First-principles data

cubic KTaO3, starting from the P4mm structure / PET-OMAD-S (machine-learned potential) / G_H 119.9 GPa / Hill-averaged Young's modulus 297.9 GPa / c11 428.9 GPa / c12 74.64 GPa / c44 91.88 GPa / energy per atom referenced to the Pm-3m structure 0.00 meV/atom; vs measured: shear modulus = 124 GPa, Young's modulus = 316 GPa, C11 = 434.4 GPa (cubic perovskite, single crystal, Brillouin scattering), C12 = 102.7 GPa (cubic perovskite, single crystal, Brillouin scattering), C44 = 99 GPa (cubic perovskite, single crystal, Brillouin scattering)
orthorhombic CSe (Pnma, #62) / r2SCAN+D3(BJ) / average volume per atom 27 Å3/atom
orthorhombic LuAgOS (Cmme, #67) / WC / hole effective mass m_h* harmonically averaged over directions 0.452 m₀
orthorhombic ZnSiO3 (Amm2, #38) / DFT (PBEsol) / E_f -2.2 eV/atom; vs measured: ZnSiO3 (phase not stated): formation enthalpy = -1262 kJ/mol
PbGeSi2O8 (Immm) / DFT (PBEsol) / K_0 225 GPa
Sc2GeC (R3m) / hybrid DFT (HSE06) / Debye temperature (elastic) 517.6 K
rhombohedral PrCrO3 (R-3c, #167) / DFT (r2SCAN) / average volume per atom 11 Å3/atom; vs measured: PrCrO3 (Pm-3m): volume = 11.77 Å³/atom (diffraction)
La2PbSnO6 (R-3) / evGW@r2SCAN / theoretical energy gap 4.1 eV